Crystal  Space group  Case  Method  Remark  Magnetic moment per atom [μB/atom]  experiment
EuGa  C2/m  (001) surface, 15.7 Å film  HISS  -  3.60  -
NbMnFeAl  F-43m  -  r2SCAN+SOC  -  1.12  -
CoPd$_{3}$  C2/m, monoclinic  -  mBEEF  -  0.73  CoPd3 (alloy, Fm-3m): saturation moment per atom = 0.85 μB (magnetic induction)
Fe$_{2}$Co(10-10) surface  P-3m1, trigonal  13.7 Å film  r2SCAN  -  2.47  -
PuBr$_{3}$  Cmcm, orthorhombic  two-dimensional structure, 2 layers  LDA (VWN)  -  1.25  -
VWO$_{5}$  P1, triclinic  -  r2SCAN  -  0.14  -
YbVO$_{4}$  I4$_{1}$/amd, tetragonal  -  LDA  -  0.17  -
MnOF2  P21/c  -  HSE06  -  1.00  -
Y$_{3}$MnAl$_{3}$Ge$_{2}$(10-10) surface  P-62m, hexagonal  17.9 Å film  optB88-vdW  not the ground state  0.23  -
Hg2MnTcF12  C2/m  -  rev-vdW-DF2  doubtful: the cell isn't fully relaxed  0.17  -
FeRh$_{4}$Si$_{2}$(10-11) surface  R-3m, rhombohedral  6.9 Å film  PBEsol  -  0.61  -
CoMnVS$_{4}$  Cm, monoclinic  -  PBEsol  -  0.16  -
VSiO$_{3}$  -  slab model of the (001) surface, about 10 Å thick (on the ordered crystal's own axes)  HSE06  not the ground state  0.50  -
Fe$_{2}$PtNi(10-10) surface  R-3m, rhombohedral  4.5 Å film  PBEsol  -  1.72  -
VCr2  I4/mmm  (001) surface, 12.9 Å film  LDA  -  0.40  -
Co$_{3}$TlInO$_{8}$  Cm, monoclinic  -  PBEsol  -  0.07  -